{"formula": "Mn5Os", "sg": "Cmmm", "xc": "DFT (PBEsol)", "remark": "doubtful", "isotropic aggregate VP [km/s]": 5.588, "S-wave velocity of the polycrystalline material [km/s]": 3.397, "Debye temperature from elastic constants [K]": 497.7}
{"formula": "TlScCdF6", "sg": "P312", "xc": "DFT (LDA)", "remark": "doubtful: it relaxed to a cell whose proportions differ from the given one's by over 8%", "mh* (harmonic average over directions) [m_e]": 1.656}
{"formula": "Mo1 Se4 Ta1", "sg": "P-6m2", "case": "keeping the MoVSe4 lattice", "xc": "r²SCAN+D3(BJ)", "average nearest-neighbor distance [Å]": 2.543, "mean distance between the tantalum site and the 6 closest atoms [Å]": 2.561}
{"formula": "Ag1 Ga1 S2", "sg": "Cc", "xc": "DFT (LDA)", "volume [Å^3/atom]": 20.5, "experimental value": "Ag1 Ga1 S2 (I-42d): volume = 21.30 Å³/atom (diffraction)"}
{"formula": "Nb1 O4 Y1", "sg": "P21/c", "xc": "DFT (PBEsol)", "volume [Å^3/atom]": 13.0, "experimental value": "Nb1 O4 Y1 (C2/c): volume = 12.22 Å³/atom (diffraction)"}
{"formula": "Au2 Ba1 Si2", "sg": "Fmmm", "xc": "SevenNet-0 (machine-learned potential)", "volume [Å^3/atom]": 21.8}
{"formula": "Al1 O6 Pb2 Ta1", "sg": "Pmm2", "xc": "MS-PBEl", "mh* (harmonic average over directions) [m_e]": 0.476}
{"formula": "ordered HgS0.5Te0.5", "sg": "P-4m2", "case": "(001) biaxial strain, ε = +2%", "xc": "DFT (PBEsol)", "remark": "without LO-TO splitting", "top zone-centre optical mode [1/cm]": 205}
{"formula": "Ag4 Ca1 P2", "sg": "R-3m", "xc": "PET-OMat-S (machine-learned potential)", "enthalpy of formation [eV per atom]": -0.26}
{"formula": "ZrTaC2", "sg": "P-3m1", "xc": "DFT (PBEsol)", "volume [Å^3/atom]": 11.8}
{"formula": "ottemannite Sn2S3", "case": "biaxially strained by -1.5% in the (001) plane, cell otherwise fixed", "xc": "rVV10", "remark": "without LO-TO splitting", "top zone-centre optical mode [1/cm]": 299}
{"formula": "Cr1 Ir3", "sg": "Pm-3m", "case": "(110) biaxial strain, ε = +1.5%", "xc": "hybrid DFT (HSE06)", "remark": "doubtful", "computed band gap [eV]": 0.00}
{"formula": "Be3 Se1 Te3 Zn1", "sg": "Pm", "xc": "DFT (r2SCAN)", "remark": "without LO-TO splitting", "top zone-centre optical mode [1/cm]": 516}
{"formula": "HfZrTiN3", "sg": "P-3m1", "xc": "MS-PBEl", "electronic density of states near the Fermi level (within about 0.4 eV) [states/eV per atom]": 0.340}
{"formula": "Ba1 Cd1 P2 Sr1", "sg": "Cmc21", "case": "keeping the BaSrZnP2 lattice", "xc": "PBE0", "computed band gap [eV]": 2.29}
{"formula": "Mg2B", "sg": "P-3m1", "xc": "DFT (r2SCAN)", "enthalpy of formation [eV per atom]": -0.07}
{"formula": "La5 O12 Si2", "sg": "C2/m", "xc": "DFT (PBEsol)", "electronic density of states near the Fermi level (within about 0.4 eV) [states/eV per atom]": 0.576, "VRH shear modulus G [GPa]": 55.58, "Hill-averaged Young's modulus [GPa]": 148.1, "maximum zone-centre vibrational frequency of the computational cell [1/cm]": 678.4, "VRH Poisson's ratio": 0.332, "isotropic aggregate VP [km/s]": 6.143}
{"formula": "Au1 F5 Rb2", "sg": "P4/mmm", "xc": "DFT (r2SCAN)", "mass per unit volume [g/cm³]": 4.683, "average nearest-neighbor distance [Å]": 2.252, "length of lattice vector a [Å]": 5.781, "mean distance between the gold site and the 6 closest atoms [Å]": 2.123}
{"formula": "Ge2 Ni2 Pd1 Ru1", "sg": "P4mm", "xc": "DFT (PBEsol)", "lowest zone-centre optic mode frequency (negative when imaginary) [1/cm]": 106.8, "phonon contribution to the basal-plane electrical resistivity at 300 K [μΩ cm]": 66.36, "300 K lattice-scattering resistivity along c [μΩ cm]": 64.41, "λ": 0.399, "mean free path of electrons at 300 K [nm]": 3.450}
{"formula": "Lu2 Mg1 O4", "sg": "Imma", "xc": "DFT (r2SCAN)", "remark": "without LO-TO splitting", "top zone-centre optical mode [1/cm]": 683}
{"formula": "Hf1 Sb1 Ti1", "sg": "I4mm", "case": "keeping the TiNbSb lattice", "xc": "DFT (r2SCAN)", "phonon contribution to the basal-plane electrical resistivity at 300 K [μΩ cm]": 55.81, "300 K lattice-scattering resistivity along c [μΩ cm]": 29.20, "λ": 0.411, "mean free path of electrons at 300 K [nm]": 3.568}
{"formula": "GaB2N2P", "sg": "I-4m2", "xc": "DFT (PBEsol)", "bulk modulus B0 [GPa]": 214}
{"formula": "Hf2 Rh1 Ru1", "sg": "P4/mmm", "xc": "DFT (PBEsol)", "length of lattice vector a [Å]": 3.228, "length of lattice vector c [Å]": 6.406, "mass per unit volume [g/cm³]": 13.95, "average nearest-neighbor distance [Å]": 2.786}
{"formula": "LaH2I", "sg": "P-3m1", "case": "+1.8% shear strain between [11-20] and [0001]", "xc": "r²SCAN+rVV10+SOC", "strain energy [meV per atom]": 0.180, "shear component of the stress tensor [GPa]": 0.154}